Simulation summary

* Rb$_{3}$VTe$_{4}$ [#217]: hybrid DFT (HSE06) mass density 3.947 g/cc, nearest-neighbor distance averaged over all atoms 2.911 Å, a 8.829 Å, mean bond length between the Rb site and its 4 nearest neighbours 3.605 Å
* ordered GaTe$_{0.5}$S$_{0.5}$ [#160], ε_[1$\bar{1}$00] = -1%, uniaxial: r²SCAN+D3(BJ) electron effective mass 0.20 m0
* Sc$_{2}$Hf$_{2}$Pd$_{9}$Pt$_{3}$ [#12]: DFT (r2SCAN) computed VBM–CBM gap 0.00 eV
* InSnTe$_{2}$ [#123]: RPA@PBEsol (remark: doubtful: it includes the strain energy of another functional's geometry) E$_{form}$ -0.30 eV per atom
* CuSiO$_{3}$ [#51], -2.4% equibiaxial strain in (001), other strain components zero: r²SCAN+D3(BJ) (remark: not the ground state) nearest-neighbor distance averaged over all atoms 1.677 Å, shortest Si–neighbor distance in the first coordination shell 1.611 Å, d$_{max}$ from Si to its first coordination shell 1.651 Å
* TiCo$_{3}$Pd$_{5}$ [#44]: DFT (r2SCAN) E$_{form}$ -0.21 eV per atom
* BaTiP$_{2}$ [#129]: DFT (r2SCAN) N(E) within ~0.2 eV of E$_{F}$ 0.087 states/eV per atom
* InAl$_{4}$N$_{2}$As$_{3}$ [#160]: DFT (r2SCAN) E$_{form}$ -0.50 eV per atom
* ScNiO3 [Pnma], spins ferromagnetic: DFT (r2SCAN) computed VBM–CBM gap 0.00 eV
* TaAsP [P2/c], +1.6% uniaxial strain along [010], other dimensions held: r²SCAN-L ΔE vs. the undeformed cell 3.314 meV/atom, σ$_{uniaxial}$ (tensile > 0) 4.007 GPa
* TaRuFeAl [#216]: DFT (r2SCAN) elastic constant C$_{44}$ 148.2 GPa, Poisson's ratio (Voigt–Reuss–Hill average) 0.249, isotropic aggregate V$_{P}$ 6.329 km/s, polycrystalline transverse sound velocity 3.656 km/s, Debye characteristic temperature from elastic data 505.6 K
* TaSi2 [Pnma]: MS0 mean atomic volume 15.1 Å^3/atom; vs experiment: TaSi2 (P6422): volume = 14.47 Å³/atom (diffraction)
* Li$_{2}$BaGeSTeSe$_{2}$ [#8]: DFT-PBEsol computed VBM–CBM gap 0.90 eV
* ErAlSi$_{2}$ [#164]: PET-OMat-S (machine-learned potential) mean atomic volume 19.3 Å^3/atom
* Ga$_{4}$SbBi$_{3}$ [#215]: TASK computed VBM–CBM gap 0.00 eV
* CO$_{2}$ [#136], at 1.5 GPa: rVV10 (remark: without LO-TO splitting) highest-frequency Γ mode without LO–TO splitting 2278 cm^-1; vs experiment: CO2 (alpha-CO2 (cubic), Pa-3): highest zone-centre phonon = 2344 cm⁻¹ (film, 65 K, infrared transmission spectroscopy)
* Ag$_{2}$ZnSiSSe$_{3}$ [#9]: DFT (r2SCAN) hole conductivity effective mass (directional harmonic mean) 0.547 m0, configurational energy relative to the ordered Cm structure containing 67% unlike pairs -7.933 meV/atom
* TaRhCoZn [I-4m2]: hybrid DFT (HSE06) computed VBM–CBM gap 0.00 eV
* C$_{6}$H$_{28}$N$_{6}$S$_{6}$Pb$_{2}$ [#2]: DFT (LDA) electron effective mass 2.63 m0
* cubic TiAl$_{3}$, ε_[110] = -2%, uniaxial: DFT-PBEsol (remark: without LO-TO splitting) highest-frequency Γ mode without LO–TO splitting 369 cm^-1
* Au3Mg4 [I4/mmm], +3.6% biaxial strain in the (110) plane, other dimensions held: DFT (r2SCAN) N(E) within ~0.2 eV of E$_{F}$ 0.307 states/eV per atom, ΔE vs. the undeformed cell 23.91 meV/atom, average in-plane stress (σ$_{xx}$ + σ$_{yy}$)/2 (tensile > 0) 5.158 GPa
* L12 LaSn$_{3}$: DFT (r2SCAN) N(E) within ~0.2 eV of E$_{F}$ 0.611 states/eV per atom, average band velocity magnitude at E$_{F}$ 6.729 10⁵ m/s, G$_{VRH}$ 28.50 GPa, Young's modulus (Voigt–Reuss–Hill average) 73.73 GPa, elastic constant C$_{11}$ 85.87 GPa, elastic constant C$_{12}$ 46.31 GPa; vs experiment: Young's modulus = 64 GPa (nanoindentation), C11 = 70.5 GPa (295 K, inelastic neutron scattering), C12 = 42 GPa (295 K, inelastic neutron scattering)
* NaBa2Sr2B3N6 [Fmmm], on the lattice of NaSr2Pb2B3N6: LMBJ electron effective mass 0.81 m0
* POF [#4]: rVV10 electron effective mass 1.47 m0